Calculated properties

r²SCAN+rVV10 run on SbAs₃Se₆ (space group P1̄, triclinic) finished: theoretical E_g = 1.39 eV
hybrid DFT (HSE06) run on ZrCu₄Te₄ (space group I4̄2m, tetragonal) finished: theoretical E_g = 1.99 eV
DFT (r2SCAN) run on YAM (Al₂Y₄O₉) finished: theoretical E_g = 5.04 eV
DD-r²SCANH with spin-orbit coupling run on Ga₂Cu₂TeSe₃ (space group C2, monoclinic) finished: theoretical E_g = 1.15 eV
hybrid DFT (HSE06) run on Nb₂CaO₆ (space group Fm3̄m, cubic) finished: theoretical E_g = 2.88 eV
G0W0 with spin-orbit coupling run on Ag2HgSiTeSe3 (space group P1) finished: theoretical E_g = 1.62 eV
DFT (r2SCAN) run on CuPN₂ (space group I4̄2d, tetragonal), spin-restricted finished: theoretical E_g = 2.13 eV
an optimally tuned hybrid with spin-orbit coupling run on CuAlSeS (space group Cc) finished: theoretical E_g = 3.04 eV
DD-r²SCANH with spin-orbit coupling run on NbBiBa₂O₆ (space group R3̄, rhombohedral) finished: theoretical E_g = 3.23 eV [measured: NbBiBa2O6 (double perovskite, R-3): band gap = 2.8 eV (film, 300 K, UV-vis-NIR absorption)]
hybrid DFT (HSE06) run on Ga₇Ag₈SbO₁₆ (space group R3̄m, rhombohedral) finished: theoretical E_g = 0.00 eV
an optimally tuned hybrid with spin-orbit coupling run on Al₄BaO₇ (space group Pnma, orthorhombic) finished: theoretical E_g = 7.84 eV
DFT (r2SCAN) run on Ti₁₆C₈BiAs₇ (space group P6̄m2, hexagonal) finished: theoretical E_g = 0.00 eV